Q: What does PBE+U give for tetragonal GdNi4Pb2 (I4/mcm)?
A: The largest spin moment on one atom is 6.940 μB.

Q: What does HSE03 give for hexagonal manganous sulfide (P6_3/mmc) (remark: not the ground state)?
A: The largest spin moment on one atom is 4.420 μB.
In experiments on MnS (α, Fm-3m), the ordered moment is 5 μB (for Mn, low temperature, neutron diffraction).

Q: What does PBEsol give for orthorhombic MoNbO5 (Amm2) (+2% equibiaxial strain in (010), other strain components zero) (remark: doubtful)?
A: The largest spin moment on one atom is 0.455 μB and the energy relative to the unstrained cell is 14.57 meV/atom.

Task: estimate the PBEsol result for orthorhombic manganese metatitanate (Imma) (remark: not the ground state).
Answer: largest spin moment on one atom 4.274 μB
In experiments on MnTiO3 (trigonal, R-3), the ordered moment is 4.55 μB (for Mn, 4.2 K).

Q: What does r2SCAN give for RbFe2P6O18 (P-1)?
A: The largest spin moment on one atom is 4.140 μB.

Q: What does PBE+U give for hexagonal Li6MnNa2O6 (P6_3cm)?
A: The largest spin moment on one atom is 2.880 μB.

Task: estimate the r2SCAN result for FeCrAsO5 (C2/c).
Answer: largest spin moment on one atom 3.700 μB

Task: estimate the PBEsol result for cubic potassium trifluoromanganate (alternating spin-up and spin-down (001) planes).
Answer: largest spin moment on one atom 4.113 μB and energy relative to the ferromagnetic start -31.45 meV per Mn atom
Measurements on KMnF3 (perovskite, Pm-3m) find an ordered moment of 5 μB (for Mn).

Task: estimate the r2SCAN result for monoclinic FeNb2O8Y (P2/c).
Answer: largest spin moment on one atom 4.150 μB

Q: What does PBE give for orthorhombic Cd3CoS2Se2 (Amm2) (FM ordering)?
A: The largest spin moment on one atom is 2.322 μB.

Task: estimate the r²SCAN+rVV10 result for trigonal ordered MnSe0.5Te0.5 (P3m1) (remark: not the ground state).
Answer: largest spin moment on one atom 4.507 μB

Task: estimate the PBEsol result for tetragonal AsKMn (P4/nmm).
Answer: largest spin moment on one atom 3.500 μB
When it is measured, the ordered moment is 4.03 μB (powder, for Mn, 14 K, neutron diffraction).